Calculated properties

With MACE-MPA-0 (machine-learned potential), we obtain for LaLuTa2O8 in C2, #5 a formation enthalpy of -3.42 eV per atom. With DFT-HSE06, we obtain for Sc2ZnSiO6 in R3, #146 a formation enthalpy of -2.98 eV per atom. Calculations on Nb3Al5 in Fmm2, #42 with SCAN yield a formation enthalpy of -0.22 eV per atom. With SCAN+rVV10, we obtain for Cs2CdS2 in Ibam a formation enthalpy of -1.23 eV per atom. With vdW-DF-cx, we obtain for In2Ge2S7 in C2/m, #12 a formation enthalpy of -0.33 eV per atom. Calculations on In4GeSb2Te in I-42m, #121 with PET-MAD-S 1.6 (machine-learned potential) yield a formation enthalpy of -0.24 eV per atom. Calculations on Mg2Pd3Ga in P-3m1, #164 with DFT-PBEsol yield a formation enthalpy of -0.71 eV per atom. With DFT-HSE06, we obtain for MgAg2SnTe4 in I-4, #82 (remark: doubtful: it includes the strain energy of another functional's geometry) a formation enthalpy of -0.44 eV per atom. Calculations on Pb3SnO6 in R-3, #148 with DFT-PBEsol yield a formation enthalpy of -1.20 eV per atom. Experiment gives Mg2TiO4 (Fd-3m) a formation enthalpy of -2164 kJ/mol (298 K). With DFT-PBEsol, we obtain for inverse spinel Mg2TiO4 in Imma, #74 a formation enthalpy of -2.93 eV per atom. With MS1, we obtain for In7AsSb6 in R3m (remark: doubtful: it includes the strain energy of another functional's geometry) a formation enthalpy of -0.14 eV per atom. With PET-OMat-S (machine-learned potential), we obtain for FeSn4 in I4/mmm a formation enthalpy of 0.05 eV per atom. With DFT-PBEsol, we obtain for NaAuBaSe2 in P2/c, #13 a formation enthalpy of -1.17 eV per atom. Calculations on MgZn3Ge2O8 in R-3m, #166 with WC yield a formation enthalpy of -1.89 eV per atom. With DFT-HSE06, we obtain for LiRbKSb in F-43m, #216 a formation enthalpy of -0.20 eV per atom. Calculations on RbNaCdTe2 in I-4m2, #119 with mBEEF yield a formation enthalpy of -0.95 eV per atom. With GAM, we obtain for W3Mo in Pmm2, #25 a formation enthalpy of 0.13 eV per atom. With optB86b-vdW, we obtain for ScTaO4 in C2/m, #12 (remark: doubtful: it includes the strain energy of another functional's geometry) a formation enthalpy of -3.38 eV per atom. With MS-PBEl, we obtain for RbLiCu2Br4 in I222, #23 a formation enthalpy of -0.99 eV per atom. With RPA@r²SCAN, we obtain for SrPd5 in P6/mmm a formation enthalpy of -0.34 eV per atom. With MS0, we obtain for RbScGeBr6 in P312, #149 a formation enthalpy of -1.54 eV per atom. With PET-OMat-S (machine-learned potential), we obtain for NiCu2Sn2 in P-6m2, #187 a formation enthalpy of -0.11 eV per atom. With DFT-HSE06, we obtain for YPtAs in P63mc, #186 a formation enthalpy of -1.45 eV per atom. As measured, NdIr2 (Fd-3m) has a formation enthalpy of -0.701 eV per atom (give or take 0.016, by direct synthesis calorimetry). With MACE-MPA-0 (machine-learned potential), we obtain for NdIr2 in Fd-3m, #227 a formation enthalpy of -0.70 eV per atom.